First-principles data

| Formula | Symmetry | System | Theory | Remark | Result | expt. |
|---|---|---|---|---|---|---|
| tetragonal AuPdCuSn | I-4m2, No. 119 | - | DFT-LDA | - | E_f -0.21 eV/atom | - |
| orthorhombic AlB4N5 | Imm2, No. 44 | biaxial ε∥ = +2%, (001) plane | HSEsol | - | calculated E_gap 4.40 eV | - |
| tetragonal TaW3 | P4/nmm, No. 129 | - | SevenNet-0 (machine-learned potential) | - | lowest Γ-point phonon frequency excluding acoustic modes (imaginary reported as negative) 33.22 1/cm | - |
| Si3Ge2Sn | P3m1 | - | PET-OMat-S (machine-learned potential) | - | stiffness matrix element C44 36.81 GPa; ν_VRH 0.228; empirically predicted hardness HV 6.205 GPa; polycrystalline longitudinal sound velocity 5.373 km/s; polycrystalline transverse sound velocity 3.188 km/s; Debye characteristic temperature from elastic data 365.2 K | - |
| hexagonal NaBeBi | P63/mmc, No. 194 | - | HSE06 hybrid DFT | - | stiffness matrix element C13 6.98 GPa; stiffness matrix element C33 34.44 GPa; stiffness matrix element C44 10.79 GPa; ν_VRH 0.217; polycrystalline longitudinal sound velocity 3.403 km/s; polycrystalline transverse sound velocity 2.047 km/s | - |
| BeCd2S2Se | I-4m2 | - | r2SCAN meta-GGA | - | harmonic mean of the directional hole effective masses 0.383 m_e; arithmetic mean of the Voigt and Reuss shear moduli 21.53 GPa; Young's modulus (Voigt–Reuss–Hill average) 58.32 GPa; stiffness matrix element C11 101.9 GPa; stiffness matrix element C12 35.14 GPa | - |
| AuO2F6 | P-1 | at 2 GPa | B3LYP | - | calculated E_gap 2.46 eV | - |
| orthorhombic Zr2Ti3VO2 | Imm2, No. 44 | - | GGA-PBEsol | - | polycrystalline longitudinal sound velocity 6.687 km/s; polycrystalline transverse sound velocity 3.657 km/s; Debye characteristic temperature from elastic data 503.6 K | - |
| rhombohedral Ca4N2BrI | R-3m, No. 166 | - | BEEF-vdW | - | E_f -1.40 eV/atom | - |
| tetragonal Ra2AuInO4 | P4/mmm, No. 123 | biaxial ε∥ = +1.5%, (110) plane | PBEsol+SOC | - | calculated E_gap 0.99 eV | - |
| ZrRhNiCu | Pmmm | +1.5% uniaxial strain along [001] | PET-OMAD-S (machine-learned potential) | - | strain energy per atom 2.025 meV/atom; uniaxial stress (tension positive) 3.118 GPa | - |
| tetragonal BaScAu2 | P4/mmm, No. 123 | - | AM05 | - | V/N 23.7 Å³ per atom | - |
| cubic HfAuIn | F-43m, No. 216 | - | GGA-PBEsol | doubtful | static relative permittivity 24.3 | - |
| trigonal LaAlSi2 | P-3m1, No. 164 | - | GGA-PBEsol | - | basal-plane ρe-ph at room temperature 18.36 μΩ cm; e-ph resistivity at room temperature (I ∥ c) 117.8 μΩ cm; dimensionless electron–phonon coupling λel-ph 0.322; electron MFP at room temperature 9.916 nm | - |
| rhombohedral AuSiAs | R3m, No. 160 | - | PET-OMAD-S (machine-learned potential) | without LO-TO splitting | maximum zone-center phonon frequency (no LO-TO splitting) 476 1/cm | - |
| rhombohedral Ca2Rh3Cd | R-3m, No. 166 | - | r2SCAN meta-GGA | - | ρ 7.335 g cm⁻³; nearest-neighbor distance averaged over all atoms 2.856 Å; a 5.466 Å; c-axis lattice parameter 13.15 Å; average Cd-site bond length (6 nearest neighbors) 2.701 Å | - |
| cubic TiAl3 | - | - | revTPSS | - | V/N 15.4 Å³ per atom | - |
| orthorhombic CoNiB2 | Amm2, No. 38 | - | PET-OMat-S (machine-learned potential) | - | bulk modulus K 276 GPa | - |
| KCuSe | P63/mmc | - | DFT-LDA | - | V/N 22.2 Å³ per atom | volume = 24.06 Å³/atom (diffraction) |
| rhombohedral ScInS2 | R-3m, No. 166 | biaxial ε∥ = -0.5%, (0001) plane | MS2 | - | calculated smallest direct gap 1.616 eV | - |
| tetragonal Ta5V | P4/mmm, No. 123 | -1.5% [110] uniaxial strain | PET-OMat-S (machine-learned potential) | - | V/N 17.5 Å³ per atom | - |
| Y3Au3Ag3AlGa2 | Imm2 | - | GGA-PBEsol | - | E_f -0.55 eV/atom | - |
| monoclinic PbO2 | C2/m, No. 12 | under 3 GPa pressure | r2SCAN meta-GGA | - | lowest Γ-point phonon frequency excluding acoustic modes (imaginary reported as negative) 75.99 1/cm | - |
| rhombohedral HgZn4SSe4 | R3m, No. 160 | biaxial ε∥ = -1%, (10-10) plane | GGA-PBEsol | - | lowest Γ-point phonon frequency excluding acoustic modes (imaginary reported as negative) 20.37 1/cm | - |